Within DFT (LDA), As4Te3 (space group R-3m) is found to have an atomic volume of 25.2 A^3/atom.
Within DFT (LDA), ordered Ta0.5Nb0.5C (space group C2/m) is found to have an atomic volume of 10.8 A^3/atom.
Within DFT-r2SCAN, Cu2Al5 (space group R-3m) ((0001) plane strained biaxially by +1.6%) is found to have an atomic volume of 14.8 A^3/atom.
Within PET-OMAD-S (machine-learned potential), Ca8Co (space group Fm-3m) (-1.5% [110] uniaxial strain) is found to have an atomic volume of 36.2 A^3/atom.
PAsTe3 (space group P21/m) was studied in SCAN+rVV10, where its atomic volume equals 27.7 A^3/atom.
ordered MgS0.5Te0.5 (space group Pmc2_1) was studied in vdW-DF-C09, where its atomic volume equals 28.0 A^3/atom.
Within PET-OMat-S (machine-learned potential), manganese monoselenide (space group P6_3/mmc) (remark: not the ground state) is found to have an atomic volume of 19.1 A^3/atom. In experiments on MnSe (P63mc), the volume is 24.70 Å³/atom (diffraction).
Ta8Co2AlGa (space group P422) ((001) plane strained biaxially by -3%) was studied in PET-OMat-S (machine-learned potential), where its atomic volume equals 15.9 A^3/atom.
ilmenite-type zinc metatitanate (ordered, space group R-3, 25% unlike pairs) was studied in DFT-r2SCAN, where its atomic volume equals 10.4 A^3/atom.
Gd2Ni8SnGe (space group Immm) was studied in DFT-PBEsol, where its atomic volume equals 14.3 A^3/atom.
Within DFT-r2SCAN, Ba2HgAs2 (space group Cmc2_1) ((001) plane strained biaxially by -0.8%) is found to have an atomic volume of 32.6 A^3/atom.
germanium(IV) oxide (space group Ama2) was studied in PBEsol+D3(BJ), where its atomic volume equals 15.8 A^3/atom. Measurements on GeO2 (P42/mnm) find a volume of 9.22 Å³/atom (diffraction).
Within MACE-MPA-0 (machine-learned potential), Ta5Mo (space group Cmmm) (at a pressure of 16 GPa) is found to have an atomic volume of 16.8 A^3/atom.
Within EAM (force field), W8Pt (space group I4/mmm) (at a pressure of 4 GPa) is found to have an atomic volume of 15.8 A^3/atom.
Within PET-OMat-S (machine-learned potential), URu3B2 (space group P6/mmm) is found to have an atomic volume of 13.0 A^3/atom. Experimentally, it has a volume of 12.81 Å³/atom (diffraction).
Sc3RuGa2Zn3 (space group P-62m) was studied in SOGGA, where its atomic volume equals 16.8 A^3/atom.
C26H8F4N4S2 (space group P2_1/c) (at a pressure of 1 GPa) was studied in HSE06+D3, where its atomic volume equals 11.1 A^3/atom. When C26H8F4N4S2 (P21/c) at ambient pressure is measured, the volume is 12.05 Å³/atom (298 K, diffraction).
Ba5Bi4 (space group Cmce) (at a pressure of 2 GPa) was studied in CHGNet 0.3.0 (machine-learned potential), where its atomic volume equals 41.3 A^3/atom.
SrLaCu2Ga12 (space group I4/mmm) was studied in DFT-PBEsol, where its atomic volume equals 18.4 A^3/atom.
VW3N5 (space group Cm) was studied in DFT-r2SCAN, where its atomic volume equals 10.4 A^3/atom.
Ta2Co6B (space group Fm-3m) (FM ordering) was studied in DFT-PBEsol, where its atomic volume equals 11.0 A^3/atom.
Pb4BiSbBr2 (space group P-1) was studied in DFT-PBEsol, where its atomic volume equals 32.7 A^3/atom.
Within DFT-PBEsol, ZrPtNi3Pd (space group Cc) is found to have an atomic volume of 13.4 A^3/atom.
Within PET-OMat-S (machine-learned potential), Ba2La2O5 (space group P2_1/c) is found to have an atomic volume of 18.7 A^3/atom.